First-principles data

[HSE06] Rb2PdF3Cl in Amm2, (110) slab, 3.5 Å film: CBM depth below vacuum = 2.04 eV
[SevenNet-l3i5 (machine-learned potential)] Ca2CdBi2 in Cmc21, Zn-for-Cd substitution, 1 in 6: substitution energy E_sub = 0.16 eV
[HSE06] CsRbIn2O2 in Cm, (010) slab, 5.3 Å film (remark: doubtful: the cells may differ in a second way, such as a distortion that only some of them made, so their differences needn't come from the stated change): theoretical energy band gap = 1.14 eV
[AM05+U] CaIrO3-type NaZnF3, neutral Na vacancy, 30-atom cell: largest local magnetic moment (spin contribution) = 0.064 μB
[HSE06] Sc3ZnN in R-3c, (10-10) slab, 5.3 Å film: theoretical energy band gap = 0.00 eV
[PBEsol] FeBi2O6 in P42/mnm: average DOS within approximately ±0.4 eV of the Fermi level = 0.394 states/eV per atom, degree of spin polarisation around EF = -10.80 %, largest local magnetic moment (spin contribution) = 1.722 μB
[MACE-MPA-0+D3(BJ) (machine-learned potential)] BiSb3Se4Cl4 in Cm: formation energy per atom = -0.67 eV atom⁻¹
[PBEsol] NbCuTe2 in P21/m, (010) slab, 5.7 Å film: CBM depth below vacuum = 4.35 eV
[HISS] Zr2Ni4ZnAl in P-3m1, (10-10) slab, 7.0 Å film (remark: doubtful: it includes the strain energy of another functional's geometry): surface formation energy = 2.40 J/m^2
[HSE06] KTlI2 in R-3m, (11-20) surface, 7.4 Å film: theoretical smallest valence-to-conduction band gap at the same k-point = 3.254 eV
[v2-sregTM] Sr2MgGa3Al4 in C222, Si-for-Ga substitution (5-fold site), 1 in 9: average DOS within approximately ±0.4 eV of the Fermi level = 0.282 states/eV per atom
[PBEsol] MgSc4Ag5 in P4/mmm, Zr substituting for Sc (site 2 of 2), 1 in 16: substitution energy E_sub = 0.71 eV
[r²SCAN+SOC] Zr4NiZn3 in P4/mmm, Cu-for-Zn substitution (site 2 of 2), 1 in 12: average DOS within approximately ±0.4 eV of the Fermi level = 0.768 states/eV per atom
[r2SCAN] Nb2In5, (100) film, about 10 Å thick, with Al for the outermost In: electron work function = 4.08 eV
[HISS] Y5CuGa4 in P4/mmm, (101) slab, 6.8 Å film (remark: doubtful: it includes the strain energy of another functional's geometry): surface formation energy = 1.32 J/m^2
[PBE0-1/3] NiWO4 in P2/c: theoretical maximum bandgap in the neighbourhood of the Fermi energy = 4.934 eV, theoretical energy gap between occupied and unoccupied states = 4.934 eV, largest local magnetic moment (spin contribution) = 1.750 μB; vs experimental value: band gap 3.0 eV (monoclinic wolframite, powder, 300 K, optical absorption), ordered moment 2.25 μB (single crystal, for Ni, single-crystal neutron diffraction)
[r²SCAN+D4] Sb2S2Te in R-3m: me* = 0.16 mₑ
[PBEsol] ScPdIn2 in C2/m, (110) slab, 6.7 Å film: surface formation energy = 1.16 J/m^2
[SevenNet-l3i5 (machine-learned potential)] Pd25Ge9 in P-3, Au-for-Pd substitution (next to 3 Ge and 9 Pd), 1 in 25: substitution energy E_sub = 0.35 eV
[r2SCAN] MgZr4Cu in P4/mmm, (110) slab, 8.8 Å film: theoretical energy band gap = 0.00 eV
[MACE-MPA-0 (machine-learned potential)] Nb2FePtSn2 in I-42d: mean atomic volume = 18.9 Å3/atom
[r2SCAN] Ti2V2Cu in Fmmm: mean atomic volume = 14.3 Å3/atom
[PBEsol+DMFT] FeNiSe4 in C2/m, sheet, 2 layers: theoretical energy band gap = 0.00 eV
[rVV10] ZrSnS2Se2 in C2/m, 2D sheet, 3 layers: energy of cleavage = 0.38 J/m^2
[r2SCAN] CuAu-type CuInS2, Sb-for-In substitution, 25% Sb: a = 3.970 Å, lattice constant c = 5.530 Å, average bond length at the dopant site (4 nearest neighbors) = 2.635 Å, ΔV_atom/V_atom = 2.692 %
[HSE06] L11 PtCu in R-3m: average DOS within approximately ±0.4 eV of the Fermi level = 0.297 states/eV per atom
[r²SCAN+D3(BJ)] WN2 in P6422, (11-20) slab, 6.8 Å film: surface formation energy = 2.81 J/m^2
[r²SCAN+D3(BJ)] Mg2AgInSe4 in I-42m, Ga-for-In substitution, 1 in 5: theoretical maximum bandgap in the neighbourhood of the Fermi energy = 1.753 eV, theoretical energy gap between occupied and unoccupied states = 1.753 eV
[LDA] Ti2RuB2 in P4/mbm: average DOS within approximately ±0.2 eV of the Fermi level = 0.220 states/eV per atom
[HSE06] In2TeS in Pmn21, neutral S on the In site (next to 1 In, 1 S and 2 Te), 32-atom cell, from the pure elements (remark: doubtful: it includes the strain energy of another functional's geometry): defect formation enthalpy ΔHf = 2.34 eV
[r2SCAN] In3SbTe2 in C2/c: mean atomic volume = 29.4 Å3/atom
[PBEsol] YFeGe2 in R-3m, (11-20) surface, 4.0 Å film (remark: not the ground state): electron work function = 4.36 eV